Simulation summary

## Mg4Cd2Te5Se in P1
DFT (PBEsol) results
V/N: 32.4 Å^3/atom

## CsRb3K2As2 in P3m1
DFT (PBEsol) results
V/N: 40.4 Å^3/atom

## AlGe2Sb in I-42d, (001) plane strained biaxially by +1.6%
DFT (PBEsol) results
V/N: 26.7 Å^3/atom

## YVS4 in P-1, P = 2 GPa
PET-OMat-S+D3(BJ) (machine-learned potential) results
V/N: 21.6 Å^3/atom

## CsYIn2BrCl5 in P1
r2SCAN meta-GGA results
V/N: 36.3 Å^3/atom

## MgZrN2 in I4_1/amd, (001) plane strained biaxially by -2%
PET-MAD-S 1.6 (machine-learned potential) results
V/N: 11.2 Å^3/atom

## ordered CaZn0.75Hg0.25As in P1
DFT (PBEsol) results
V/N: 22.8 Å^3/atom

## VAl in Pmma
r2SCAN meta-GGA results
V/N: 14.1 Å^3/atom

## ordered SbTeSe0.75S0.25 in P1
PET-OMAD-S+D3(BJ) (machine-learned potential) results
V/N: 26.2 Å^3/atom

## LaGa2Al2 in Fmmm
rev-vdW-DF2 results
V/N: 20.3 Å^3/atom

## Cs3AgO2 in Ibam
DFT (PBEsol) results
V/N: 28.1 Å^3/atom

## In3Al3Sb2As4 in P3m1, P = 4 GPa
MS0 results
V/N: 26.3 Å^3/atom

## D022 titanium trialuminide in I4/mmm
EAM (force field) results
remark: doubtful: it relaxed to a cell whose proportions differ from the given one's by over 8%
V/N: 17.1 Å^3/atom

## PdAuZn in Cm, (001) plane strained biaxially by -0.75%
DFT (PBEsol) results
V/N: 14.9 Å^3/atom

## Ir2PdGa3 in P4/mmm
PET-OMAD-S (machine-learned potential) results
V/N: 14.0 Å^3/atom

## InGaPSb in R3m
WC results
V/N: 27.5 Å^3/atom

## SrAg2PbCl6 in R-3, P = 4.5 GPa
PET-OMat-S (machine-learned potential) results
V/N: 25.6 Å^3/atom

## 1T-TaSe2 in P-3m1, -1% uniaxial strain along [1-100]
rev-vdW-DF2 results
V/N: 22.1 Å^3/atom
observed: unstrained TaSe2 (P63/mmc): volume = 21.67 Å³/atom (diffraction)

## delafossite silver gallate in R-3m, under uniaxial strain of -2% in the [0001] direction
DFT (PBEsol) results
V/N: 11.8 Å^3/atom
observed: unstrained AgGaO2 (Pna21): volume = 13.59 Å³/atom (293 K, diffraction)

## CuAu-ordered Ga0.5Al0.5N
DFT (PBEsol) results
V/N: 10.9 Å^3/atom

## RbAgH2I4 in I222
MACE-MPA-0 (machine-learned potential) results
V/N: 36.3 Å^3/atom

## RhCdAuZn3 in I4/mmm
SOGGA results
V/N: 14.9 Å^3/atom

## Sc2S2Te in Immm, (100) plane strained biaxially by +3%
DFT (PBEsol) results
V/N: 25.2 Å^3/atom

## Ca2SnTe3 in Immm
PET-OMAD-S (machine-learned potential) results
V/N: 31.4 Å^3/atom

## Cs2PtSTe in Imm2
HSE06 hybrid DFT results
V/N: 34.1 Å^3/atom

## ordered In0.2Ga0.6Al0.2Sb in R3m
PET-OMAD-S (machine-learned potential) results
V/N: 29.8 Å^3/atom

## Ta2CoP in Amm2
r2SCAN meta-GGA results
V/N: 14.2 Å^3/atom

## Y2HfIn3 in P4/mmm
DFT (PBEsol) results
V/N: 23.6 Å^3/atom

## AgGaSiSe4 in I-4
WC results
V/N: 24.5 Å^3/atom

## BaMgAl in I4/mmm, under uniaxial strain of -2% in the [110] direction
r2SCAN+SOC results
V/N: 31.7 Å^3/atom

## strontium metaplumbate in C2/m
DFT (PBEsol) results
V/N: 16.3 Å^3/atom
observed: SrPbO3 (Pnma): volume = 14.54 Å³/atom (diffraction)

## lonsdaleite elemental silicon, (11-20) plane strained biaxially by +1%
DFT-LDA results
V/N: 20.1 Å^3/atom
observed: unstrained Si (Fd-3m): volume = 20.02 Å³/atom (diffraction)